compound & symmetry & case & measured & method & calculated Eg [eV] \\
\hline
Mg3ZnO4 & P-43m & at a pressure of 8 GPa & - & DD-r2SCANH & 6.29 \\
Cs2TeBr4I2 & I4/mmm & - & Cs2TeBr4I2 (alloy, Fm-3m): optical gap = 1.73 eV (300 K, UV-visible absorption onset) & DFT (PBEsol) & 1.41 \\
HfRu4Pt & F-43m & - & - & DFT-LDA & 0.00 \\
wurtzite-derived Mg2SbN3 & Cmc21 & - & - & r2SCANh & 2.64 \\
In2LuAlS6 & R3 & - & - & DD-RSH-CAM & 2.74 \\
ScZrNi2 & Fm-3m & in the unit cell of ScZrRu2 & - & DFT-LDA & 0.00 \\
RbCa2TaO5 & Immm & - & - & mBEEF & 3.68 \\
tetragonal CaWO4 & - & ε_[001] = +1%, uniaxial & - & RS-DDH & 6.74 \\